Simulation summary

[r2SCAN+SOC] monoclinic Sr3Pd7Si2 in C2/m, #12: average DOS within approximately ±0.4 eV of the Fermi level = 0.376 states/eV per atom
[r2SCAN] Ta2NbVO10 in Amm2, neutral O vacancy (site 1 of 6), 28-atom cell (remark: doubtful): calculated width of the largest electronic gap close to E_F = 1.711 eV
[r2SCAN] tetragonal Ti4RuCoCu2 in P4mm, #99, (110) face, 6.5 Å film (remark: doubtful): electron work function = 4.40 eV
[SevenNet-0 (machine-learned potential)] YPd5Te in P4/mmm, Gd substituting for Y, 1 in 4: ΔE_sub = 0.14 eV
[r2SCAN+rVV10] rhombohedral BaNiSn2 in R-3m, #166, (11-20) face, 8.7 Å film: surface energy γ = 0.85 J m⁻²
[rev-vdW-DF2] tetragonal SnS in I4/m, #87 (remark: doubtful: it includes the strain energy of another functional's geometry): formation enthalpy = -0.47 eV per atom [lab value: SnS (Pnma): formation enthalpy = -100 kJ/mol, or -0.52 eV per atom]
[LDA] orthorhombic Ga2AlPAs2 in Imm2, #44: direction-averaged hole mass m_h (harmonic mean) = 0.172 m_e
[r2SCAN+SOC] Ti2Ta2Zn in Fmmm, (010) surface, 8.7 Å film: electron work function = 4.42 eV
[PET-OMat-S (machine-learned potential)] hexagonal Y3Pd3Si2Ge in P-62m, #189: atomic volume = 19.0 Å^3/atom
[PBEsol+SOC] Zr3S4Se2 in P-3m1, V substituting for Zr (next to 6 S), 16.7% V: total spin moment per cell = 1.016 Bohr magnetons, largest on-site spin moment = 1.328 Bohr magnetons, largest magnitude of the atomic orbital moment μ_L = 0.031 Bohr magnetons
[PET-OMat-S (machine-learned potential)] MgSc5Cu4Ni2 in Cm: K_0 = 92 GPa
[WC] orthorhombic Mg3S2Se in Immm, #71, (100) face, 9.3 Å film: VBM depth below vacuum = 4.93 eV